{"formula": "intermetallic CaPt2Au4", "sg": "I4/mmm", "case": "+1.2% [110] uniaxial strain", "xc": "PBEsol", "electronic density of states near the Fermi level (within about 0.2 eV) [states/eV per atom]": 0.408, "strain-induced change in total energy [meV/atom]": 1.453, "σ_uniaxial (tensile > 0) [GPa]": 2.002}
{"formula": "Zr2Si", "sg": "P-62m", "xc": "LDA", "electronic density of states near the Fermi level (within about 0.2 eV) [states/eV per atom]": 0.804}
{"formula": "InGeS3", "sg": "C2/m", "xc": "rev-vdW-DF2", "ΔHf [eV atom⁻¹]": -0.46}
{"formula": "SiGe4C3", "sg": "I-42m", "case": "biaxially strained by +4.5% in the (100) plane", "xc": "SCAN+rVV10", "theoretical bandgap energy [eV]": 0.24}
{"formula": "Pb4Sn2S3Se3", "sg": "Cm", "case": "biaxially strained by -0.5% in the (100) plane", "xc": "optB88-vdW", "strain-induced change in total energy [meV/atom]": 0.251, "⟨σ∥⟩ (tension positive) [GPa]": -0.255}
{"formula": "MnTaSe3", "sg": "P21/m", "case": "at 4 GPa", "xc": "r2SCAN+rVV10", "remark": "doubtful: this method may have relaxed the cell to another structure than the given one", "electronic density of states near the Fermi level (within about 0.2 eV) [states/eV per atom]": 0.491, "largest on-site spin moment [μ_B]": 4.055}
{"formula": "MoRu3", "sg": "Pmm2", "xc": "MS-PBEl", "atomic volume [Å3/atom]": 14.0}
{"formula": "orthorhombic CaZrO3", "sg": "Pnma", "case": "+0.8% [010] uniaxial strain", "xc": "r²SCAN", "atomic volume [Å3/atom]": 13.0, "experiment": "unstrained CaZrO3 (Pnma): volume 12.87 Å³/atom (diffraction)"}
{"formula": "intermetallic AuCuAgSn", "sg": "Ama2", "xc": "r²SCAN", "density [g/cm3]": 11.41, "mean nearest-neighbour (NN) spacing [Å]": 2.732, "length of lattice vector a [Å]": 4.427, "lattice parameter b [Å]": 10.21, "cell length c [Å]": 6.270, "avg. NN distance at the Ag site (12 neighbors) [Å]": 2.959}
{"formula": "tetragonal TiRh", "xc": "r²SCAN", "electronic density of states near the Fermi level (within about 0.2 eV) [states/eV per atom]": 1.188, "mean carrier speed at the Fermi energy [10⁵ m/s]": 3.759}
{"formula": "potassium lithium thallium arsenide KLiTlAs", "sg": "R3m", "case": "at the lattice parameters of KLiTlSb", "xc": "PBEsol", "Voigt–Reuss–Hill shear modulus [GPa]": 6.37, "modulus of elasticity (Hill average) [GPa]": 15.84, "elastic stiffness coefficient c11 [GPa]": 23.68, "elastic stiffness coefficient c12 [GPa]": 7.92, "elastic stiffness coefficient c13 [GPa]": 4.65}
{"formula": "intermetallic Co2Pt2NiAl", "sg": "C2/m", "xc": "r²SCAN", "remark": "doubtful: the cells may be in different spin or electronic states, so their differences needn't come from the stated change", "electronic density of states near the Fermi level (within about 0.2 eV) [states/eV per atom]": 0.821, "spin polarization ratio near the Fermi energy [%]": -59.03, "largest on-site spin moment [μ_B]": 1.871}
{"formula": "V3Ir3Ge2Si", "sg": "P-62m", "xc": "PET-OMat-S (machine-learned potential)", "remark": "without LO-TO splitting", "highest phonon wavenumber at q = 0 (without LO–TO splitting) [cm-1]": 444}
{"formula": "Th2NAsO", "sg": "P2/m", "xc": "HSE06", "total energy with respect to the P3m1-ordered phase [meV/atom]": -0.350}
{"formula": "titanium vanadium niobium oxide TiV2NbO8", "sg": "P2/m", "xc": "WC", "electronic density of states near the Fermi level (within about 0.4 eV) [states/eV per atom]": 0.492, "spin polarization ratio near the Fermi energy [%]": 90.98, "largest on-site spin moment [μ_B]": 1.056}
{"formula": "CsBH2F2", "sg": "P1", "xc": "r²SCAN", "theoretical bandgap energy [eV]": 6.02}
{"formula": "Ta2Nb4As3Bi3", "sg": "Cm", "case": "-3% biaxial strain in the (100) plane", "xc": "PET-OMat-S (machine-learned potential)", "strain-induced change in total energy [meV/atom]": 26.29, "⟨σ∥⟩ (tension positive) [GPa]": -6.490}
{"formula": "cadmium magnesium zinc oxide CdMgZn3O5", "sg": "P1", "case": "-2.4% [010] uniaxial strain", "xc": "r²SCAN", "theoretical bandgap energy [eV]": 1.23}
{"formula": "Na2Nb2Se3O", "sg": "P3m1", "xc": "WC", "remark": "doubtful", "hole eff. mass (directional harmonic avg.) [mₑ]": 0.944}
{"formula": "cesium copper gold chloride Cs2CuAuCl6", "sg": "I4/mmm", "xc": "GAM", "remark": "without LO-TO splitting", "highest phonon wavenumber at q = 0 (without LO–TO splitting) [cm-1]": 344}
{"formula": "hafnium vanadium nitride HfV2N", "sg": "Cmc2_1", "xc": "PBEsol", "electronic density of states near the Fermi level (within about 0.2 eV) [states/eV per atom]": 0.842}
{"formula": "iridium germanide IrGe4", "sg": "P3_121", "case": "(0001) biaxial strain, ε∥ = -4.5%, ε⊥ = 0", "xc": "N12", "electronic density of states near the Fermi level (within about 0.4 eV) [states/eV per atom]": 0.254}
{"formula": "intermetallic Co4Pt", "sg": "I4/m", "case": "120-degree spiral spin configuration", "xc": "PBEsol", "mean nearest-neighbour (NN) spacing [Å]": 2.447}
{"formula": "Al4NP2As", "sg": "P3m1", "xc": "mBEEF", "hole eff. mass (directional harmonic avg.) [mₑ]": 0.358}